Task: estimate the DFT (r2SCAN) result for Y3BiO6 (R-3).
Answer: net magnetic moment 0.00 μB/atom

Task: estimate the r²SCAN+U result for W9PoO30 (P-1).
Answer: net magnetic moment 0.00 μB/atom

Q: What does DFT (r2SCAN) give for PdAg (R-3m)?
A: The density is 11.14 g/cm³, the energy above competing phases is 38 meV/atom, the cohesive energy is 3.52 eV/atom and the states at Fermi level is 0.59 per eV per atom.

Task: estimate the hybrid DFT (HSE06) result for CuPSe2 (P2_1/c).
Answer: calculated least direct gap 1.68 eV and calculated band gap with spin-orbit coupling 1.25 eV

Q: What does r²SCAN+U give for Ba7BiCu4Ir4O24 (P1)?
A: The calculated band gap is 0.21 eV.

Task: estimate the r²SCAN+D4 result for Ta7S (P4/nmm).
Answer: bulk modulus 120 GPa

Q: What does hybrid DFT (HSE06) give for LaCu7In6O14 (R-3)?
A: The volume is 14.3 Å³/atom.

Task: estimate the DFT (r2SCAN) result for LiMgTiTaO6 (R3).
Answer: density 5.68 g/cm³, energy above competing phases 23 meV/atom and cohesive energy 6.37 eV/atom

Task: estimate the r²SCAN+D4 result for GaSCl (P3m1).
Answer: formation energy -1.08 eV/atom

Q: What does DFT (r2SCAN) give for Mn15TcN16 (Im-3m)?
A: The volume is 9.2 Å³/atom.

Task: estimate the the study of a defect (r²SCAN, against HSE06's band edges) result for interstitial H in BeSiAs2 (Pca21).
Answer: defect's formation energy in mid-gap, under the growth that favours it 1.90 eV

Q: What does DFT (r2SCAN) give for PrAlO3 (Pbcm)?
A: The volume is 12.5 Å³/atom.
When PrAlO3 (R-3c) is measured, the volume is 10.78 Å³/atom (diffraction).